Computed values

- cubic O3SrTi, gap: own: r2SCAN with the gap of VASP's r2SCAN, with independent particles largest principal value of the long-wavelength refractive index n_∞ 2.37, effective single-oscillator energy 5.6 eV
- ordered In0.75Al0.25P [I-42m]: HSEsol (remark: without LO-TO splitting) maximum zone-center phonon frequency (no LO-TO splitting) 427 cm⁻¹
- Cu2GeTeSe2 [Cmc21]: HSEsol formation energy -0.29 eV per atom
- ordered Ni2Sn0.5Ge0.5O4 [Immm]: r2SCAN+U formation energy -1.46 eV per atom
- InTi2V [P4/mmm]: r²SCAN max. atomic moment 1.54 μ_B, J_s 0.00 T, magnitude of the spin polarisation of the Fermi-level density of states 0.00 %, magnetic energy difference ΔE = E_other − E_FM (lowest-energy other order) -22 meV per magnetic atom
- GeHo2MgO6 [P21/c], (111) surface: r²SCAN surface formation energy 1.49 J/m^2
- Ca2CuZn2P3 [P63/mmc]: r2SCAN+rVV10 shear modulus 54 GPa, Young's modulus 132 GPa
- defect chalcopyrite Ga2Te4Zn: r2SCAN+rVV10 static k value 11.6
- Ca2InN [Cmcm]: r2SCAN+rVV10 density ρ 4.01 g cm⁻³, energy relative to the most stable decomposition products -10 meV per atom, cohesive energy of the solid 3.84 eV per atom, electronic density of states at the Fermi level N(E_F) 0.28 per eV per atom; vs expt.: Ca2InN (orthorhombic): density 3.915 g/cm³ (single crystal, 160 K, X-ray density from lattice parameters)
- Fe2GeMn [Fm-3m]: r²SCAN net magnetic moment μ 0.00 Bohr magnetons per atom; vs expt.: Fe2GeMn (hexagonal DO19, P63/mmc): saturation moment per atom 1.212 μB (5 K, vibrating sample magnetometry)
- HgSe4SiTl2 [I-42m]: r2SCANh calculated direct band gap 1.64 eV, calculated E_g^SOC 1.41 eV, density ρ 7.17 g cm⁻³, energy relative to the most stable decomposition products 9 meV per atom; vs expt.: density 7.39 g/cm³ (tetragonal, X-ray density)
- CrO3Sc [R3c]: r²SCAN density ρ 4.58 g cm⁻³, energy relative to the most stable decomposition products 39 meV per atom, cohesive energy of the solid 6.32 eV per atom
- RhSbTe [P213]: r²SCAN net magnetic moment μ 0.00 Bohr magnetons per atom
- Th3In2C [Cmmm], (041) surface: r²SCAN surface formation energy 1.02 J/m^2
- SrSi7P10 [P1]: r²SCAN net magnetic moment μ 0.00 Bohr magnetons per atom
- Y2Ru2O7 [Fd-3m]: r²SCAN formation energy -2.47 eV per atom
- Gd2MgNi2 [P4/mbm]: r²SCAN J_s 0.00 T, magnitude of the spin polarisation of the Fermi-level density of states 0.00 %, magnetic energy difference ΔE = E_other − E_FM (lowest-energy other order) -16 meV per magnetic atom
- Al2CaO4 [P21/m]: PBEsol formation energy -3.12 eV per atom; vs expt.: Al2CaO4 (P21/c): formation enthalpy -2323 kJ/mol (298 K)
- IrLa5Se4 [I4/mmm]: r²SCAN B_0 70 GPa
- O4SbTi [P-1], temperature: 300: PBEsol phonon thermal conductivity κ_ph in the best heat-conducting direction at room temperature (Boltzmann transport, PBEsol functional) 3.76 W/(m K), average κ_L at room temperature without isotope scattering (PBEsol, phonon BTE) 3.12 W/(m K), four-phonon scattering fraction for heat-carrying phonons at room temperature (BTE, PBEsol) 9.6 %, mean free path at which the normalised cumulative κ_ph reaches 0.5 at room temperature in PBEsol BTE calculations 26.4 nm, phonon thermal conductivity in the a direction at room temperature from the BTE with PBEsol force constants 3.75 W/(m K), κ_L along b at room temperature (BTE, PBEsol) 2.65 W/(m K)
- BaLa2Te3 [P-3m1]: r²SCAN formation energy -1.92 eV per atom
- MgO3V [Cmcm]: r²SCAN B_0 120 GPa
- CsHSe [R3m]: HSE06+D3 formation energy -0.84 eV per atom; vs expt.: CsHSe (Pm-3m): formation enthalpy -36.7 kcal/mol (298 K)
- ScInTe3 [Cmc21]: r2SCAN, of the electrons alone, at long wavelengths refractive index anisotropy (Δn) 0.616, optical index n 3.106